Simulation summary

triclinic C<sub>20</sub>H<sub>10</sub>N<sub>2</sub> (P-1, no. 2), pressurized to 3 GPa / r2SCAN+D4 / computed lowest direct bandgap 0.763 eV
rhombohedral BaLi<sub>4</sub>Sb<sub>2</sub> (R-3m, no. 166) / HSEsol / computed lowest direct bandgap 1.617 eV
hexagonal CrP<sub>2</sub> (P6<sub>3</sub>/mmc, no. 194) / B3LYP / computed lowest direct bandgap 1.301 eV
GaScLi₂Se₂Te₂ (P1) / revPBE0 / computed lowest direct bandgap 2.800 eV
tetragonal Bi<sub>2</sub>OS<sub>2</sub> (P4/nmm, no. 129), -1.5% isotropic strain within the (001) plane / HSE06+D3 / computed lowest direct bandgap 1.324 eV / strain energy E<sub>s</sub> 6.564 meV atom⁻¹ / half-trace of the in-plane stress tensor (compression negative) -3.107 GPa; vs lab value: Bi2OS2 (P4/nmm): optical gap = 0.99 eV (from a Tauc plot that assumes a direct transition, at an unstated temperature, by diffuse reflectance, on a powder)
tetragonal CClN (I4mm, no. 107), pressurized to 4 GPa / optB88-vdW / computed lowest direct bandgap 4.292 eV
cubic He (Im-3m, no. 229), pressurized to 1.5 GPa / DFT (LDA) / computed lowest direct bandgap 18.18 eV
tetragonal ZnTe (P4<sub>2</sub>/mnm, no. 136) / Hartree-Fock / computed lowest direct bandgap 8.279 eV; vs lab value: ZnTe (zincblende, F-43m): band gap = 2.3 eV
triclinic PdSe<sub>6</sub>Br<sub>2</sub> (P-1, no. 2) / r2SCAN+rVV10 / computed lowest direct bandgap 0.932 eV
h-GaTe, pressurized to 6 GPa / HSE06+D3(BJ) (remark: doubtful) / computed lowest direct bandgap 1.817 eV; vs lab value: GaTe (P63/mmc): smallest direct gap = 1.45 eV (film, optical transmission)
Sc6TeO12 (R-3), at 4 GPa / DFT (LDA) / computed lowest direct bandgap 3.805 eV
tetragonal La<sub>3</sub>Ta<sub>2</sub>N<sub>5</sub>O<sub>2</sub> (I4/mmm, no. 139) / DFT-HSE06 / computed lowest direct bandgap 1.409 eV
monoclinic Ge<sub>2</sub>HfCl<sub>7</sub>F (Cm, no. 8) / DFT-r2SCAN / computed lowest direct bandgap 3.306 eV
monoclinic C<sub>2</sub>H<sub>5</sub>O<sub>3</sub>Re (P2<sub>1</sub>/c, no. 14), pressurized to 6 GPa / optB88-vdW / computed lowest direct bandgap 3.398 eV
rhombohedral MgPb<sub>3</sub>S<sub>4</sub> (R-3m, no. 166) / DFT-PBEsol / computed lowest direct bandgap 0.509 eV
orthorhombic C<sub>3</sub>H<sub>20</sub>N<sub>4</sub>Te<sub>10</sub> (Fmm2, no. 42) / DFT (LDA) / computed lowest direct bandgap 0.733 eV
orthorhombic B<sub>3</sub>AlP<sub>4</sub> (Amm2, no. 38) / B3LYP / computed lowest direct bandgap 2.178 eV
orthorhombic LiC<sub>2</sub>N<sub>3</sub> (Cmcm, no. 63) / DD-r2SCANH / computed lowest direct bandgap 7.255 eV
trigonal Sn<sub>2</sub>PtS<sub>3</sub>Se<sub>3</sub> (P3m1, no. 156), +1% uniaxial deformation along [1-100], cell otherwise fixed / DFT (LDA) / computed lowest direct bandgap 1.124 eV
Mg3S2Te (P-3m1), -3% uniaxial strain along [11-20], other dimensions held / DFT-HSE06 / computed lowest direct bandgap 1.621 eV / strain energy E<sub>s</sub> 7.881 meV atom⁻¹ / σ<sub>uniaxial</sub> (tensile > 0) -4.306 GPa
rhombohedral MoH<sub>3</sub>F<sub>3</sub> (R3m, no. 160), pressurized to 4 GPa / GW (G0W0 from PBE) / computed lowest direct bandgap 5.099 eV
cubic PbO (F-43m, no. 216) / r2SCAN+rVV10 / computed lowest direct bandgap 0.719 eV; vs lab value: PbO (P4/nmm): smallest direct gap = 2.84 eV (300 K, optical absorption)
SrAgTeI (P4/nmm) / r2SCAN0 / computed lowest direct bandgap 2.023 eV
Ca2MoSeO8 (I-4), +5.4% shear strain between [110] and [001] / DFT-HSE06 / computed lowest direct bandgap 5.552 eV / strain energy E<sub>s</sub> 3.955 meV atom⁻¹ / τ 1.919 GPa
triclinic C<sub>6</sub>H<sub>4</sub>F<sub>8</sub>N<sub>2</sub>O<sub>6</sub> (P-1, no. 2) / r2SCAN+rVV10 / computed lowest direct bandgap 4.791 eV
orthorhombic GeSi<sub>5</sub> (C222, no. 21) / evGW0@r2SCAN / computed lowest direct bandgap 1.167 eV
Sc₄SeSTe₄ (Pm) / HSE06+D3 / computed lowest direct bandgap 1.440 eV / directionally averaged hole effective mass (harmonic mean) 0.278 mₑ
orthorhombic GaAl<sub>5</sub>As<sub>6</sub> (Pmm2, no. 25), -1.2% isotropic strain within the (001) plane / HSE06@PBE / computed lowest direct bandgap 2.130 eV
tetragonal In<sub>2</sub>Sc<sub>3</sub>Ga<sub>2</sub>N<sub>7</sub> (I4mm, no. 107) / MS0 / computed lowest direct bandgap 0.905 eV
Mg2Pd2TeSeO12 (C2) / TASK / computed lowest direct bandgap 2.341 eV
X2-Sc<sub>2</sub>SiO<sub>5</sub>, +0.75% isotropic strain within the (001) plane / DD-r2SCANH / computed lowest direct bandgap 7.501 eV
tetragonal SiGe<sub>4</sub>C<sub>3</sub> (I-42m, no. 121), +4.5% biaxial strain parallel to (100), zero out-of-plane strain / DFT-HSE06 / computed lowest direct bandgap 0.872 eV / strain energy E<sub>s</sub> 57.68 meV atom⁻¹ / half-trace of the in-plane stress tensor (compression negative) 13.27 GPa